First-principles data

Calculations on M-yttrium orthotantalate (at 3 GPa) with HSE (remark: without LO-TO splitting) yield a highest zone-center phonon frequency of 839 cm-1. Measurements on YTaO4 (C2/c) at ambient pressure find a highest zone-centre phonon of 825 cm⁻¹ (powder, Raman at room temperature).
With PBEsol+D3, we obtain for RbAuH2 (space group R-3m) (remark: doubtful: it relaxed to a cell whose proportions differ from the given one's by over 8%) a mean electron effective mass of 0.56 m_e.
With GGA-PBEsol, we obtain for Sr4N2HI (space group R-3m) (on the lattice of Ba4N2HI) a static dielectric constant of 39.4.
With r²SCAN, we obtain for GeSi5C6 (space group Pmm2) a transverse speed of sound in a polycrystal of 7.251 km/s and an elastic Debye temperature of 1081 K.
With GGA-PBEsol, we obtain for CaMg2Se2S (space group Imm2) a mean electronic relative permittivity of 6.123 and a long-wavelength refractive index (mean over directions) of 2.474.
Calculations on Cs2MgH4 (space group I4/mmm) (-1.6% uniaxial strain along [100]) with GGA-PBEsol yield a lowest optical phonon at the zone centre (negative if imaginary) of 62.65 cm⁻¹.
Calculations on Y2SiTe (space group P4/mmm) with HSEsol yield a lowest optical phonon at the zone centre (negative if imaginary) of 69.64 cm⁻¹.
With GGA-PBEsol, we obtain for FeMn4 (space group I4/m) (remark: not the ground state; doubtful) a volume of 10.3 Å³/atom.
With r²SCAN, we obtain for CaRu2GeAs (space group I4mm) a density of states within about 0.2 eV of the Fermi level of 0.512 states/eV per atom.
With HSE, we obtain for Pd4AgGaP (space group P4/mmm) (on the lattice of Pd4CuGaP) a theoretical band gap of 0.00 eV.
With HSE, we obtain for CoFe8 (space group I4/mmm) a volume of 9.9 Å³/atom.
Calculations on silicon(IV) selenide (space group I-42d) (+1.2% biaxial strain in the (001) plane) with r²SCAN yield a strain normal to the (001) plane of -1.280 %.